Calculated properties

Compound; Symmetry; System; Method; Remark; top zone-centre optical mode [1/cm]; experimental value
BiMgBaF; P4/nmm, No. 129; +2% biaxial strain in the (001) plane, other dimensions held; GGA-PBEsol; without LO-TO splitting; 256; -
VCrB2; Amm2; at 10 GPa; r2SCAN meta-GGA; without LO-TO splitting; 844; -
AlSr2SbO6; I4/m, No. 87; -; PET-MAD-S 1.6 (machine-learned potential); without LO-TO splitting; 818; -
PbK2GeBr6; R3, No. 146; at 3 GPa; PET-MAD-S 1.6 (machine-learned potential); "doubtful; without LO-TO splitting"; 182; -
Sn2Pd2Ba; C2/m, No. 12; +0.8% uniaxial strain along [100]; MACE-MPA-0 (machine-learned potential); without LO-TO splitting; 163; -
CuAgNa2Se2; P-6m2, No. 187; -; r2SCAN meta-GGA; without LO-TO splitting; 204; -
SnGeSi4; P3m1, No. 156; -; r2SCAN meta-GGA; without LO-TO splitting; 479; -
SrGeP; P4/nmm; -; GGA-PBEsol; without LO-TO splitting; 396; -
Pt9NiMn2; P-3m1, No. 164; +0.8% biaxial strain in the (0001) plane; PET-OMat-S (machine-learned potential); without LO-TO splitting; 203; -
InNbTiHf; P4mm, No. 99; -; GGA-PBEsol; without LO-TO splitting; 245; -
beta-cristobalite SiO2; I-42d, No. 122; -; r2SCAN meta-GGA; without LO-TO splitting; 1138; SiO2 (P42/mnm): highest zone-centre phonon = 966.2 cm⁻¹ (Raman)
Sn4Sr; I4/mmm, No. 139; -; r2SCAN meta-GGA; without LO-TO splitting; 164; -
Zn4HgTe5; I-4m2, No. 119; +2.4% shear strain between [100] and [001]; Stillinger-Weber (force field); without LO-TO splitting; 276; -
Al2Pt3La; P6/mmm, No. 191; -; PET-OMAD-S (machine-learned potential); without LO-TO splitting; 366; -
Zn2CdBe2S5; R3m, No. 160; +3% biaxial strain in the (11-20) plane; GGA-PBEsol; without LO-TO splitting; 594; -
Sr3SSe2; P-3m1, No. 164; -; r2SCAN meta-GGA; without LO-TO splitting; 235; -
Al3In2N2Sb3; R3m, No. 160; -; r2SCAN meta-GGA; without LO-TO splitting; 695; -
TiNi martensite; -; -2% uniaxial strain along [100]; r2SCAN meta-GGA; without LO-TO splitting; 256; -
AlGa2InSb2As2; Cm, No. 8; -; HSE06 hybrid DFT; without LO-TO splitting; 339; -
Pb2SrBaO6; Imm2, No. 44; -; GGA-PBEsol; without LO-TO splitting; 592; -
In3N2P; P3m1; +3% uniaxial strain along [11-20], other dimensions held; GGA-PBEsol; without LO-TO splitting; 519; -
K2SrSnTe4; I-42m; -1.5% uniaxial strain along [100]; GGA-PBEsol; without LO-TO splitting; 175; -
CoMg5; P4/mmm, No. 123; -; MACE-MPA-0 (machine-learned potential); "doubtful: it relaxed to a cell whose proportions differ from the given one's by over 8%; without LO-TO splitting"; 259; -
PdCo3Ni2; P-6m2, No. 187; -1.5% biaxial strain in the (11-20) plane, other dimensions held; EAM (force field); without LO-TO splitting; 327; -